Calculated properties

[DFT (r2SCAN)] GaTaO4 (Pnc2), (001) surface plane: surface energy σ = 1.2 J/m^2
[DFT (r2SCAN)] ScPt2Al (P63/mmc): magnetization M = 0.0 μB/atom
[DFT (r2SCAN)] ScAlTeO6 (P42nm), (110) surface: surface energy σ = 1.3 J/m^2
[r2SCAN's bands fitted to HSE06's (with spin-orbit coupling)] Sb2Se3 (P-3m1), temperature: 600, bands: hse06, doping: 19: bandgap of the input band structure (HSE06 with spin-orbit coupling, negative if the bands overlap) = 0.31 eV
[Boltzmann equation in r2SCAN] Mg3ZnS4 (P-43m), temperature: 300: isotropic average of the lattice thermal conductivity tensor at 300 K (Boltzmann transport, r2SCAN meta-GGA) = 17.63 W/(m·K), r2SCAN phonon thermal conductivity κ_ph in the direction of poorest heat conduction at 300 K = 17.6 W/(m·K), max/min LTC anisotropy at 300 K (DFT-r2SCAN + BTE) = 1.00, mean phonon Γ/ω at 300 K (r2SCAN BTE) = 0.77 %, wave-like tunneling fraction of the lattice thermal conductivity at 300 K from the Boltzmann transport equation with r2SCAN = 1.47 %
[DFT (r2SCAN)] NdNiAl4Ge2 (R-3m), (0001) surface plane, without spin polarization: electron work function = 2.1 eV
[DFT (r2SCAN)] W3IrB3 (Cmcm): mean atomic volume = 11 Å³ per atom
[DFT (r2SCAN)] AlHf6O9N3 (R3), temperature: 300: lattice contribution to the c-axis thermal conductivity at 300 K from Boltzmann transport theory at the r2SCAN level = 5.13 W/(m·K)
[r2SCAN, with independent particles] CaDy3Ni6P6O2 (P4mm): imaginary part of the film's refractive index at 193 nm = 1.29, Re(ñ) of the film at 193 nm = 2.16
[hybrid DFT (HSE06)] RaMnO3 (P63/mmc): formation enthalpy = -2.2 eV atom⁻¹
[DFT (r2SCAN)] Sc4Ga4Ti8TaNb3Sb4O48 (Cm): magnetization M = 0.0 μB/atom
[DFT (r2SCAN)] Pb3BiNiNb3O13 (Cc): mean atomic volume = 14 Å³ per atom
[G0W0@HSE06 with spin-orbit coupling] Ti2SeS3 (P-3m1), start: HSE06: energy margin of the class assignment at the G0W0 level = 0.47 eV, signed inversion gap at the G0W0 level (negative when bands are inverted) = 0.47 eV
[DFT (r2SCAN)] CsSnBi (P-4m2): shear modulus = 6 GPa, Young modulus = 16 GPa
[DFT (r2SCAN)] Lu2W3O12 (Pbcn): volumetric mass density = 5.29 g cm⁻³, decomposition energy (negative if stable) = -5 meV/atom, crystal binding energy relative to isolated atoms = 6.75 eV atom⁻¹
[hybrid DFT (HSE06)] SrCaMn2Bi2H2 (P3m1): mean atomic volume = 23 Å³ per atom
[DFT (r2SCAN)] HfO2 (Pbca): shear modulus = 107 GPa, Young modulus = 277 GPa [expt.: HfO2 (P21/c): shear modulus 109.2 GPa (powder, sonic resonance at room temperature); HfO2 (monoclinic, P21/c): Young's modulus 240 GPa (298 K)]
[DFT (r2SCAN)] HfZr2TiPt4 (Pm): shear modulus = 59 GPa, Young modulus = 160 GPa
[r2SCAN, from the optical spectrum] Ti4FeSb2 (I4/mcm): free-carrier plasma energy = 1.31 eV
[DFT (r2SCAN)] Hf3Au4Sn4 (I-42m): magnetization M = 0.0 μB/atom
[DFT (r2SCAN)] Sr2AuSi3 (Fddd): volumetric mass density = 5.36 g cm⁻³, decomposition energy (negative if stable) = -59 meV/atom, crystal binding energy relative to isolated atoms = 4.19 eV atom⁻¹, N(E_F) = 0.18 per eV per atom
[r2SCAN+rVV10] Tl2W3Te7I6 (P31m), (10-10) surface plane: E_vac − E_VBM = 5.2 eV
[r2SCAN+rVV10] SrTe3O8 (P42/m), (211) surface plane: surface energy σ = 0.9 J/m^2
[r2SCAN+rVV10] Zr2Se5S (Pm), (10-3) surface plane: surface energy σ = 0.3 J/m^2